Calculated properties

| crystal | symmetry | case | method | remark | result | experiment |
|---|---|---|---|---|---|---|
| TaRuRhCo | Pmmm | - | r2SCAN+rVV10 | - | mean atomic volume 13.6 A^3/atom | - |
| ordered Ge₀.₁₂₅Si₀.₈₇₅ | P4̄3m | - | TPSS | - | mean atomic volume 20.6 A^3/atom | - |
| YBiH₂O₄ | Pm | - | PBEsol | - | crystal density 6.510 g/cm3; avg. NN distance rNN 1.637 angstrom; unit cell dimension a 4.332 angstrom; unit-cell edge length b 3.649 angstrom; c-axis length 6.184 angstrom; lattice parameter β (conventional cell) 108.3 degrees | - |
| Sn₄PbGe₃ | Pm | - | r2SCAN+rVV10 | - | theoretical VBM–CBM gap 0.00 eV | - |
| SnPtS₃Se | P3m1 | -2.4% equibiaxial strain in (0001) | r2SCAN+rVV10 | - | lowest zone-center optical phonon frequency (negative if imaginary) 22.21 1/cm | - |
| Pb2Sn4S3Se3 | P2/m | - | r2SCAN | doubtful: it includes the strain energy of another functional's geometry | E_form -0.47 eV/atom | - |
| ordered In₀.₅Ga₀.₂₅Al₀.₂₅Sb | Cm | - | PET-MAD-S 1.6+D3(BJ) (machine-learned potential) | - | mean atomic volume 31.4 A^3/atom | - |
| Si | - | - | GW (G0W0 from LDA) | - | theoretical VBM–CBM gap 1.16 eV | band gap = 1.12 eV (diamond structure) |
| SnTe | Pnma | - | LDA | - | bulk modulus B 31 GPa | SnTe (NaCl type, Fm-3m): bulk modulus = 42 GPa (mean cation polyhedral modulus, equals crystal's by symmetry) |
| MoWS2Se2 | P-6m2 | - | r2SCAN+rVV10 | - | conduction-band effective mass 0.49 m0 | - |
| CaFeF₄ | I4/mcm | - | PBEsol | - | net magnetic moment μ 0.67 μB per atom | - |
| HfSn₃O₈ | I4̄2m | under 7.5 GPa | r2SCAN | - | conduction-band effective mass 0.27 m0 | - |
| Hf₃Nb₃Al₂C₄ | P3m1 | under 6 GPa | r2SCAN | - | density of electronic states g(E) within roughly 0.4 eV on either side of the Fermi level 0.296 states/eV per atom | - |
| ScGaAl2N4 | Cm | +2.4% biaxial strain in the (010) plane, other dimensions held | PBEsol | - | E_strain 16.45 meV per atom; average of the two in-plane principal stresses (tension taken as positive) 8.958 GPa | - |
| ordered SnS₀.₅Se₁.₅ | P3̄m1 | -0.5% equibiaxial strain in (0001) | LDA | - | hole effective mass mh* harmonically averaged over directions 0.531 m0 | - |
| ZnGeO₃ ilmenite | - | - | PBEsol | - | shear modulus (VRH average) 55.53 GPa; E_Hill 151.4 GPa; elastic modulus C11 357.1 GPa; elastic modulus C12 161.1 GPa; elastic modulus C13 100.5 GPa | - |
| Sr₂ZrRuO₆ | I4/m | - | PBE | - | density of electronic states g(E) within roughly 0.4 eV on either side of the Fermi level 0.287 states/eV per atom; near-EF spin polarization -73.45 %; highest spin magnetic moment among all atomic sites 1.408 μ_B | - |
| Ti₃RuNi₂As₃ | Amm2 | - | PBE | - | highest spin magnetic moment among all atomic sites 0.000 μ_B | - |
| Sn2GeC5 | P3m1 | - | SevenNet-l3i5 (machine-learned potential) | - | E_form 1.20 eV/atom | - |
| ordered Cd₀.₅Zn₀.₅Se | P3m1 | lattice fixed to that of CdZnS₂ | PBEsol+D3 | - | theoretical direct gap Eg,dir 1.244 eV | unstrained Cd0.5Zn0.5Se (alloy, F-43m): band gap = 2.1 eV (experimental value quoted from Adachi's 2009 compilation) |
| GaB₄P₅ | Cm | - | PBEsol | doubtful | hole effective mass mh* harmonically averaged over directions 0.306 m0 | - |
| Cs₃Bi | Fm3̄m | - | LDA | - | shear modulus (VRH average) 6.98 GPa; E_Hill 18.15 GPa; elastic modulus C11 18.62 GPa; elastic modulus C12 13.48 GPa; elastic modulus C44 13.25 GPa | - |
| Rb₅AgSe₃ | P6̄2m | - | PBE | - | conduction-band effective mass 0.26 m0 | - |
| LuNi₅ | P6/mmm | uniaxially strained by -1% along [11̄00] | PBE | - | density of electronic states g(E) within roughly 0.2 eV on either side of the Fermi level 1.019 states/eV per atom; near-EF spin polarization -33.08 %; highest spin magnetic moment among all atomic sites 0.371 μ_B; E_strain 0.801 meV per atom; longitudinal stress in uniaxial tension (+) or compression (−) -1.951 GPa | - |
| CdHgZn2S4 | P3m1 | - | r2SCAN | - | hole effective mass mh* harmonically averaged over directions 0.365 m0 | - |
| TaNiSi | F4̄3m | - | r2SCAN | - | density of electronic states g(E) within roughly 0.2 eV on either side of the Fermi level 0.683 states/eV per atom; average band velocity magnitude at EF 4.009 10⁵ m/s; shear modulus (VRH average) 81.84 GPa; E_Hill 216.3 GPa; elastic modulus C11 304.9 GPa; elastic modulus C12 150.3 GPa | - |
| MnSeO₄ | Ama2 | - | r2SCAN+rVV10 | - | highest spin magnetic moment among all atomic sites 2.556 μ_B | MnSeO4 (β, ZnSO4 type, Pnma): ordered moment = 4.95 μB (for Mn, 5 K, neutron diffraction) |
| ordered In₀.₅Sc₀.₅N | P4̄m2 | - | GW (G0W0 from PBE) | - | theoretical VBM–CBM gap 2.07 eV | - |
| CdCoO2 | Pmc21 | spins ferromagnetic | PBEsol | - | unit cell dimension a 3.355 angstrom; c-axis length 5.575 angstrom; crystal density 6.253 g/cm3; avg. NN distance rNN 1.990 angstrom | - |
| NaH2P3O9 | P-1 | - | r2SCAN | - | crystal density 2.862 g/cm3; avg. NN distance rNN 1.455 angstrom; unit cell dimension a 6.735 angstrom; unit-cell edge length b 7.304 angstrom; c-axis length 7.566 angstrom; avg. 1NN shell distance (P site) 1.609 angstrom | - |
| ReMnPt4Ga2 | R-3m | at 1.5 GPa | PBEsol | doubtful: the cell may not be fully relaxed | net magnetic moment μ 0.59 μB per atom | - |
| Al6Sb5As | Pm | +1.5% uniaxial strain along [100] | PBEsol | - | theoretical direct gap Eg,dir 0.609 eV | - |